Computed values

delafossite AgInO₂ by hybrid DFT (HSE06) => theoretical VBM–CBM gap 1.62 eV [observed: optical gap 1.9 eV (optical onset)]